Q: What does PBEsol give for a V_Br[0] center (next to 1 Ge) in Cs₂Ge₂Br₃I₃ (space group Cm, #8) (30 atoms/cell)?
A: The calculated largest energy gap near the Fermi level is 0.338 eV and the calculated HOMO-LUMO energy gap ΔEHL is 0.000 eV.

Task: estimate the GFN1-xTB (tight binding) result for an O_N center (site 2 of 2) in beta-trisilicon tetranitride (1 out of 16).
Answer: calculated largest energy gap near the Fermi level 4.106 eV and calculated HOMO-LUMO energy gap ΔEHL 0.000 eV
When undoped Si3N4 (amorphous) is measured, the band gap is 5.0 eV (298 K).

Task: estimate the PBEsol result for a neutral H interstitial in stishovite (SiO2) (space group P42/mnm) (24-atom cell).
Answer: calculated largest energy gap near the Fermi level 5.378 eV and calculated HOMO-LUMO energy gap ΔEHL 0.000 eV
Experiment gives undoped SiO2 (P42/mnm) an optical gap of 8.75 eV (single crystal, 290 K, optical absorption threshold).

Q: What does PBE0@PBE give for cristobalite-type BPO4 (space group I-4)?
A: The calculated largest energy gap near the Fermi level is 10.35 eV and the calculated HOMO-LUMO energy gap ΔEHL is 10.35 eV.

Q: What does mBJ give for a Zn_Cd[0] center (site 3 of 3) in MgCd₃Zn₂O₆ (space group P3m1, #156) (48 atoms/cell)?
A: The calculated largest energy gap near the Fermi level is 1.692 eV and the calculated HOMO-LUMO energy gap ΔEHL is 1.692 eV.

Task: estimate the r2SCAN+D3(BJ)-ATM result for a V_Al[0] center (site 2 of 4) in InAlP₂ (space group R3m, #160) (48 atoms/cell) (remark: doubtful: the moment doesn't fit the electron count, so bands are partly filled on this k-mesh).
Answer: calculated largest energy gap near the Fermi level 1.036 eV and calculated HOMO-LUMO energy gap ΔEHL 0.000 eV
Experimentally, Al0.5In0.5P (alloy, F-43m) has a smallest direct gap of 2.61 eV (film, 6e+17 carriers per cm³, p-type cladding layer in laser structure, photoreflectance).

Q: What does PBE0@PBE give for a Bi_P center (next to 2 Al and 2 Ga) in InGaAl₂P₄ (space group P4̄m2, #115) (x_Bi = 6.25%)?
A: The calculated largest energy gap near the Fermi level is 2.365 eV and the calculated HOMO-LUMO energy gap ΔEHL is 2.365 eV.

Q: What does vdW-DF-cx give for a Cuᵢ[0] center in Ga₈Se₅S₃ (space group P3m1, #156) (48 atoms/cell)?
A: The calculated largest energy gap near the Fermi level is 1.042 eV and the calculated HOMO-LUMO energy gap ΔEHL is 0.000 eV.

Q: What does LDA give for SnGeSi10 (space group Cm)?
A: The calculated largest energy gap near the Fermi level is 0.399 eV and the calculated HOMO-LUMO energy gap ΔEHL is 0.399 eV.

Q: What does WC give for Sb substituting for Ge (site 2 of 2) in Ge3Si3N8 (space group C2) (1 in 6)?
A: The calculated largest energy gap near the Fermi level is 1.729 eV and the calculated HOMO-LUMO energy gap ΔEHL is 0.000 eV.

Q: What does HSE06@PBE give for a V_S[0] center (site 2 of 4) in Mo₃WS₈ (space group Imm2, #44) (24 atoms/cell)?
A: The calculated largest energy gap near the Fermi level is 0.698 eV and the calculated HOMO-LUMO energy gap ΔEHL is 0.698 eV.

Task: estimate the PBE result for a Si_Ge[0] center in GeSi₂O₆ (space group C2, #5) (36 atoms/cell).
Answer: calculated largest energy gap near the Fermi level 4.954 eV and calculated HOMO-LUMO energy gap ΔEHL 4.954 eV

Q: What does PBE0 give for Ga₆P₃AsSb₂ (space group Pm, #6)?
A: The calculated largest energy gap near the Fermi level is 1.412 eV and the calculated HOMO-LUMO energy gap ΔEHL is 1.412 eV.

Q: What does PBEsol give for caesium hexafluorohafnate (space group P3̄, #147)?
A: The calculated largest energy gap near the Fermi level is 7.443 eV and the calculated HOMO-LUMO energy gap ΔEHL is 7.443 eV.

Task: estimate the TPSS result for 2H-carborundum (biaxially strained by -0.5% in the (0001) plane).
Answer: calculated largest energy gap near the Fermi level 2.311 eV and calculated HOMO-LUMO energy gap ΔEHL 2.311 eV
Measurements on unstrained SiC (2H, P63mc) find a band gap of 3.2 eV.

Task: estimate the HSE06@PBE result for a V_O[0] center (site 1 of 3) in HfZr₃O₈ (space group Immm, #71) (24 atoms/cell).
Answer: calculated largest energy gap near the Fermi level 3.421 eV and calculated HOMO-LUMO energy gap ΔEHL 1.559 eV